Computed values

W7MoSe16 (P-6m2); r2SCAN+rVV10; bulk modulus: 52 GPa
Pd8Au2In (C2/m); r2SCAN meta-GGA; (ρλ)_max (worst transport axis): 15.1 ×10⁻¹⁶ Ω m²
Sr3Ga2N4 (Pnna); r2SCAN meta-GGA; 4s-projected electron count per Ga site in the occupied bands: 0.8; barycentre of the filled part of the Ga 4s band referenced to the valence band edge E_v: -6.89 eV; 4p-projected electron count per Ga site in the occupied bands: 1.2; barycentre of the filled part of the Ga 4p band referenced to the valence band edge E_v: -3.74 eV; 2p-projected electron count per N site in the occupied bands: 4.5; barycentre of the filled part of the N 2p band referenced to the valence band edge E_v: -1.52 eV
FeSnRuO6 (P42nm), 119Sn Mössbauer spectrum; r2SCAN meta-GGA; δ_IS (Sn, rel. to CaSnO3 or SnO2): 0.15 mm/s; Sn quadrupole splitting: -0.38 mm/s; main component V_zz of the EFG tensor at Sn: 4.41 ×10²¹ V/m²; η of the EFG at Sn: 0.53
NaSbCl2F4 (P42/m); HSE06 hybrid DFT; calculated energy band gap: 5.09 eV
KHg2InBr8 (P-1); r2SCAN+rVV10; formation energy relative to the convex hull: 35 meV per atom; atomization energy per atom: 2.32 eV atom⁻¹; crystallographic density D_x: 5.11 g cm⁻³; ΔH_f (incl. SOC): -0.906 eV atom⁻¹
RbK2LaI6 (R3); r2SCAN+rVV10; ⟨q_Bader⟩(Rb): 0.83 e; ⟨q_Bader⟩(K): 0.84 e; ⟨q_Bader⟩(La): 1.91 e; ⟨q_Bader⟩(I): -0.74 e
LaYRh4Sn2 (P-6m2); r2SCAN meta-GGA; spectral width of the hyperbolic regime: 0.00 eV; absorptive part ε_2 of the interband dielectric function averaged from 800 to 2500 nm: 36
Y6NiAl2 (P-62m); r2SCAN meta-GGA; C11: 92.7 GPa; C12: 41.8 GPa; C13: 38.8 GPa; C33: 88.5 GPa; C44: 39.9 GPa
Cs3AlO3 (P21/c); r2SCAN meta-GGA; shear modulus: 9.9 GPa; Young modulus: 26.1 GPa; Poisson's ratio σ: 0.33; crystallographic density D_x: 4.75 g cm⁻³; bulk modulus −V(∂P/∂V): 22.8 GPa; universal anisotropy index A^U: 1.8
Sr2CuO2(CO3) (I4/m); r2SCAN+U; mean Bader basin volume V_Bader of Sr: 16.4 Å3; mean Bader basin volume V_Bader of Cu: 10.0 Å3; mean Bader basin volume V_Bader of C: 2.9 Å3; mean Bader basin volume V_Bader of O: 13.7 Å3
YRhGa5 (P4/mmm); r2SCAN meta-GGA; bulk modulus: 96 GPa
ordered Cs0.5Rb0.25K0.25I (P2/m); r2SCAN+rVV10; electron DOS mass m_de: 0.35 m_e; effective density of states in the conduction band at 300 K: 5.1e+18 cm^-3; energy offset of the second conduction band from the first: 0.33 eV; hole eff. mass: 2.6 m_e; valence band DOS mass: 4.5 m_e; VB effective density of states at 300 K: 2.4e+20 cm^-3
SrGa2Bi2 (P2/m); r2SCAN+rVV10; density of electronic states at ε_F: 0.009 per eV per atom
Ba5Al5Pb (P-6m2); r2SCAN meta-GGA (remark: metallic, and in good metals electrons carry most of the heat); κ_e (Wiedemann–Franz, 300 K): 9.0 W/mK; B/G: 1.55; longitudinal sound velocity: 3.51 km s⁻¹; transverse elastic wave velocity v_t: 2.07 km s⁻¹; mean acoustic wave velocity: 2.29 km s⁻¹; Debye temperature θ_D: 213 K; amorphous limit of the lattice thermal conductivity: 0.42 W/mK
AcSbOS2 (P4/nmm); HSE06 hybrid DFT; calculated energy band gap: 0.67 eV
Sn3Sb2Te (Fddd); r2SCAN+rVV10; (ρλ)_max (worst transport axis): 12.1 ×10⁻¹⁶ Ω m²
K3La2YS6 (C2/m); r2SCAN+rVV10; electron band mass: 0.67 m_e
NaLiSiF6 (P312); r2SCAN meta-GGA; formation energy relative to the convex hull: 0.0 meV per atom; atomization energy per atom: 4.77 eV atom⁻¹; crystallographic density D_x: 2.85 g cm⁻³
Mg3Ag6Al2 (P-1); r2SCAN meta-GGA; mean Bader basin volume V_Bader of Mg: 6.4 Å3; mean Bader basin volume V_Bader of Ag: 23.9 Å3; mean Bader basin volume V_Bader of Al: 16.2 Å3
KLiZrSe3 (P21/m); r2SCAN+rVV10; electron DOS mass m_de: 2.2 m_e; effective density of states in the conduction band at 300 K: 8.3e+19 cm^-3; energy offset of the second conduction band from the first: 0.24 eV; hole eff. mass: 0.84 m_e; valence band DOS mass: 3.4 m_e; VB effective density of states at 300 K: 1.5e+20 cm^-3
V5Si3 (pentavanadium trisilicide) (I4/mcm); r2SCAN meta-GGA; ħω_p: 2.00 eV; rms band velocity at the Fermi level: 1.93 ×10⁵ m/s; λ × ρ_0: 26.6 ×10⁻¹⁶ Ω m²; min. plasma freq.: 1.91 eV; largest principal plasma frequency: 2.17 eV; figure of merit ρλ along the optimal transport axis: 26.6 ×10⁻¹⁶ Ω m²; vs experiment: plasma energy = 2.9 eV (Drude fit to optical constants)
LaMgRh2Si2 (P-3m1); r2SCAN meta-GGA; optical absorption per unit volume of a small spherical particle in water between 400 and 700 nm: 20 μm²/μm³; optical absorption per unit volume of a small spherical particle in water between 700 and 1350 nm: 8.8 μm²/μm³
Tl2WCl6 (I4/mmm); r2SCAN+U+rVV10; mean Bader basin volume V_Bader of Tl: 29.7 Å3; mean Bader basin volume V_Bader of W: 12.7 Å3; mean Bader basin volume V_Bader of Cl: 27.2 Å3